PW91 gives Mg3As2 in Pn-3m a mean atomic volume of 23.9 A^3/atom. In experiments on Mg3As2 (Pn-3m), the volume is 22.70 Å³/atom (diffraction).
PET-OMAD-S+D3(BJ) (machine-learned potential) gives SnZnCu2Se3S in P1 a mean atomic volume of 21.0 A^3/atom.
DFT (PBE) predicts that corundum-type Ti2O3 in R-3c has a mean atomic volume of 10.5 A^3/atom. Measurements on it find a volume of 10.53 Å³/atom (diffraction).
PET-MAD-S 1.6 (machine-learned potential) predicts that ordered Ta0.5Nb0.5Ga3 in C2/m has a mean atomic volume of 15.6 A^3/atom.
MACE-MPA-0 (machine-learned potential) predicts that Al2GaInO6 in Cm has a mean atomic volume of 11.2 A^3/atom.
revPBE gives WMoTa3C5 in Imm2 a mean atomic volume of 11.0 A^3/atom.
PET-OMat-S (machine-learned potential) gives NiFe2Bi3S8 in R3m a mean atomic volume of 22.4 A^3/atom.
PET-OMat-S+D3(BJ) (machine-learned potential) predicts that ordered Ta0.5Nb0.5P in Imm2 has a mean atomic volume of 15.6 A^3/atom.
DFT (PBEsol) predicts that CdZnO2 in Pmc21 has a mean atomic volume of 13.9 A^3/atom.
PET-OMat-S (machine-learned potential) predicts that orthorhombic NiSi in Pnma has a mean atomic volume of 12.1 A^3/atom. Measurements on it find a volume of 12.10 Å³/atom (diffraction).
DFT (PBEsol) predicts that t-ZrO2 has a mean atomic volume of 11.1 A^3/atom. In the lab, ZrO2 (P42/nmc) shows a volume of 11.16 Å³/atom (diffraction).
SevenNet-l3i5 (machine-learned potential) gives MoHfCN in P3m1 a mean atomic volume of 11.3 A^3/atom.
PBE+D3(BJ) gives InSb3Se3Te3 in Pm a mean atomic volume of 28.3 A^3/atom.
PET-MAD-S 1.6 (machine-learned potential) gives TaHfSi in Amm2 a mean atomic volume of 17.3 A^3/atom.
PET-MAD-S 1.6 (machine-learned potential) predicts that L12 Zn3Ti in Pm-3m has a mean atomic volume of 14.5 A^3/atom. Experimentally, it has a volume of 15.20 Å³/atom (diffraction).
DFT (PBEsol) gives TiTaC2 in P4/mmm a mean atomic volume of 10.5 A^3/atom.
DFT (PBE) predicts that Au3Bi in Pmmn has a mean atomic volume of 21.5 A^3/atom.
optB86b-vdW predicts that InTl3S4 in I422 has a mean atomic volume of 25.7 A^3/atom.
PET-OMat-S (machine-learned potential) gives HfTiN in Cmmm a mean atomic volume of 14.0 A^3/atom.
CHGNet 0.3.0 (machine-learned potential) predicts that ordered Mg0.5Cd0.5F2 in P4/mmm has a mean atomic volume of 12.2 A^3/atom.
DFT (PBE) predicts that alpha-quartz GeO2 in P3_221 has a mean atomic volume of 14.4 A^3/atom. Measurements on it find a volume of 13.54 Å³/atom (298 K, diffraction).
MACE-MPA-0 (machine-learned potential) gives NiFe in R-3m a mean atomic volume of 11.4 A^3/atom. As measured, NiFe (P4/mmm) has a volume of 11.49 Å³/atom (diffraction).
MACE-MPA-0 (machine-learned potential) gives Pt3Gd in Pm-3m a mean atomic volume of 18.0 A^3/atom. Experimentally, it has a volume of 17.12 Å³/atom (diffraction).
MACE-MPA-0 (machine-learned potential) gives RuTiGe in P4/nmm a mean atomic volume of 16.1 A^3/atom.